Computed values

Zn$_{4}$Ge$_{2}$SnSiN$_{8}$ in P1, No. 1 by PBE -> formation energy -0.24 eV atom⁻¹
Sr$_{2}$HgBi$_{2}$ in Ibam, No. 72 by MACE-MPA-0 (machine-learned potential) -> formation energy -0.66 eV atom⁻¹
Y$_{2}$Zn$_{17}$ in R-3m, No. 166 by r²SCAN -> formation energy -0.28 eV atom⁻¹ [experiment: formation enthalpy -533 kJ/mol, or -0.291 eV/atom (298 K, Zn vapour pressure)]
Si$_{2}$GeN$_{4}$ in Fd-3m, No. 227 by PBE (remark: doubtful: it includes the strain energy of another functional's geometry) -> formation energy -0.66 eV atom⁻¹
CrPtTe$_{2}$ in P-3m1, No. 164 by WC (remark: doubtful: it includes the strain energy of another functional's geometry) -> formation energy -0.01 eV atom⁻¹
ZrSnSSe$_{3}$ in Cm, No. 8, freestanding sheet, 1 monolayer by PBE+D3(BJ) -> formation energy -0.80 eV atom⁻¹
BaAl$_{4}$ in I4/mmm, No. 139 by SevenNet-0 (machine-learned potential) -> formation energy -0.26 eV atom⁻¹ [experiment: formation enthalpy -28 kcal/mol (298 K)]
InGa$_{2}$ScN$_{4}$ in P3m1, No. 156 by PBEsol -> formation energy -0.65 eV atom⁻¹
VMoN$_{2}$ in P-6m2, No. 187 by PBEsol -> formation energy -0.93 eV atom⁻¹
GaAlInP$_{2}$As in Cm, No. 8 by LAK (remark: doubtful: it includes the strain energy of another functional's geometry) -> formation energy -0.53 eV atom⁻¹
BiSbSeTe$_{2}$, freestanding sheet by PBE+D3(BJ) (remark: doubtful: it includes the strain energy of another functional's geometry) -> formation energy -0.16 eV atom⁻¹
CaLaAlO$_{4}$ in I4mm, No. 107 by vdW-DF-C09 (remark: doubtful: it includes the strain energy of another functional's geometry) -> formation energy -3.50 eV atom⁻¹
K4Pb2P2BrCl in Immm by SevenNet-l3i5 (machine-learned potential) (remark: doubtful: it relaxed to a cell whose proportions differ from the given one's by over 8%) -> formation energy -0.64 eV atom⁻¹
Li8SeS3O16 in P1 by PBE (remark: doubtful: it includes the strain energy of another functional's geometry) -> formation energy -1.64 eV atom⁻¹
MnFePdNi in P4mm, No. 99 by SevenNet-0 (machine-learned potential) -> formation energy 0.07 eV atom⁻¹
InSbSTe$_{2}$ in R3m, No. 160 by PBEsol+D3 (remark: doubtful: it includes the strain energy of another functional's geometry) -> formation energy -0.22 eV atom⁻¹
HfTiN2 in P2/m by r²SCAN (remark: doubtful: it includes the strain energy of another functional's geometry) -> formation energy -1.97 eV atom⁻¹
anatase-type zirconia by TPSS (remark: doubtful: it includes the strain energy of another functional's geometry) -> formation energy -3.48 eV atom⁻¹ [experiment: ZrO2 (phase not stated): formation enthalpy -1080 kJ/mol (298 K)]
HfZrCo$_{2}$Ni$_{2}$Si$_{4}$ in C2/m, No. 12 by PBEsol -> formation energy -0.84 eV atom⁻¹
HfZrV2S8 in P1 by PBEsol -> formation energy -1.07 eV atom⁻¹
Si$_{7}$C in R3, No. 146 by SCAN (remark: doubtful: it includes the strain energy of another functional's geometry) -> formation energy 0.31 eV atom⁻¹
γ-gallium selenide in R3m, No. 160, freestanding sheet, 1 monolayer by PBE+D4 (remark: doubtful: it includes the strain energy of another functional's geometry) -> formation energy -0.48 eV atom⁻¹
KAg$_{3}$H$_{2}$N$_{2}$ in R3m, No. 160 by r²SCAN (remark: doubtful: it includes the strain energy of another functional's geometry) -> formation energy 0.59 eV atom⁻¹
IrPdSi$_{2}$ in Pmn2$_{1}$, No. 31 by PET-OMat-S (machine-learned potential) -> formation energy -0.64 eV atom⁻¹
cesium strontium bromide in Cm, No. 8 by PBEsol -> formation energy -2.14 eV atom⁻¹
CrWMo$_{2}$As$_{4}$I$_{4}$, freestanding sheet by revPBE (remark: doubtful: it includes the strain energy of another functional's geometry) -> formation energy 0.20 eV atom⁻¹
LiCoAs in P4/nmm, No. 129 by PET-OMat-S (machine-learned potential) -> formation energy -0.51 eV atom⁻¹
ordered Zn$_{0.5}$Cd$_{0.5}$Te in I-42d, No. 122 by PBE (remark: doubtful: it includes the strain energy of another functional's geometry) -> formation energy -0.45 eV atom⁻¹
CrMnAs2 in Pmc21 by PBEsol -> formation energy -0.26 eV atom⁻¹
Ni$_{2}$SbPS$_{6}$ in P31m, No. 157 by rev-vdW-DF2 -> formation energy -0.31 eV atom⁻¹
HfSSe in Cm, No. 8, freestanding sheet, 1 monolayer by r²SCAN+D3(BJ) -> formation energy -1.65 eV atom⁻¹
In6P4AsSb in Cm by PBE -> formation energy -0.19 eV atom⁻¹